Computed values

ZnBe3Te4 (P-43m)
functional: HSE06 hybrid DFT
net magnetic moment μ: 0.00 μB per atom

Y24Al7OsO48 (#8)
functional: PBE0
remark: the magnetic order is undecided
net magnetic moment μ: 0.01 μB per atom

LaY2Ir (#62)
functional: r2SCAN meta-GGA
remark: the magnetic order is undecided
net magnetic moment μ: 0.09 μB per atom

lead barysilite (Pb3Si2O7)
functional: r2SCAN meta-GGA
net magnetic moment μ: 0.00 μB per atom

Sr3PbCl8 (I4/mmm)
functional: r2SCAN meta-GGA
net magnetic moment μ: 0.00 μB per atom

Bi2Mn2O7 (Fd-3m)
functional: r2SCAN meta-GGA
net magnetic moment μ: 0.00 μB per atom

Ta4CN (#164)
functional: r2SCAN meta-GGA
net magnetic moment μ: 0.00 μB per atom

Gd2MgIr2 (#71)
functional: r2SCAN meta-GGA
remark: the magnetic order is undecided
net magnetic moment μ: 0.00 μB per atom

Li3Pd5 (#65)
functional: r2SCAN meta-GGA
net magnetic moment μ: 0.00 μB per atom

AsTe7S16 (R-3m)
functional: HSE06+D3
net magnetic moment μ: 0.00 μB per atom

HoCr2Ge2C (#123)
functional: r2SCAN meta-GGA
remark: 4f moments left out
net magnetic moment μ: 0.00 μB per atom

hexagonal Fe3Sn
functional: r2SCAN meta-GGA
net magnetic moment μ: 2.00 μB per atom
experimental value: net moment = 1.7 μB/atom (at 2 K, by SQUID magnetometry, on a single crystal)

Cu2HgSnSe3S (Cm)
functional: HSE06 hybrid DFT
net magnetic moment μ: 0.00 μB per atom

YNiPb (Pnma)
functional: r2SCAN meta-GGA
net magnetic moment μ: 0.00 μB per atom

NaBaGaS3 (Pnma)
functional: HSE06 hybrid DFT
net magnetic moment μ: 0.00 μB per atom

Ba16FeSc7Mo8O48 (#69)
functional: r2SCAN+U
net magnetic moment μ: 0.00 μB per atom

Fe10OF19 (Amm2)
functional: r2SCAN+U+rVV10
net magnetic moment μ: 0.03 μB per atom

YFe2Al (#194)
functional: r2SCAN meta-GGA
net magnetic moment μ: 0.00 μB per atom

Y8TcSi7O28 (#1)
functional: PBE0
remark: the magnetic order is undecided
net magnetic moment μ: 0.02 μB per atom

NaSb4Te7 (#164)
functional: r2SCAN+rVV10
net magnetic moment μ: 0.00 μB per atom

CaLa2Bi2 (#139)
functional: r2SCAN meta-GGA
net magnetic moment μ: 0.00 μB per atom

Ga3SiCN3 (#31)
functional: r2SCAN+rVV10
net magnetic moment μ: 0.00 μB per atom

MnPt5 (#65)
functional: r2SCAN meta-GGA
net magnetic moment μ: 0.86 μB per atom

HfAl (#62)
functional: r2SCAN meta-GGA
net magnetic moment μ: 0.00 μB per atom

PaScTc2 (#225)
functional: r2SCAN meta-GGA
net magnetic moment μ: 0.00 μB per atom

delafossite SmCuO2
functional: HSE06 hybrid DFT
remark: 4f moments left out
net magnetic moment μ: 0.00 μB per atom

Pt7Sb3 (#139)
functional: r2SCAN meta-GGA
net magnetic moment μ: 0.00 μB per atom

K2CdTe2 (Ibam)
functional: r2SCAN+rVV10
net magnetic moment μ: 0.00 μB per atom

RbPtAs (P21/c)
functional: r2SCAN meta-GGA
net magnetic moment μ: 0.00 μB per atom

Bi3AlTa12O36 (#8)
functional: HSEsol
net magnetic moment μ: 0.00 μB per atom

ordered Sc2Sn0.25Si1.75O7 (#8)
functional: r2SCAN0
net magnetic moment μ: 0.00 μB per atom

MgTi (#129)
functional: r2SCAN meta-GGA
remark: the magnetic order is undecided
net magnetic moment μ: 0.13 μB per atom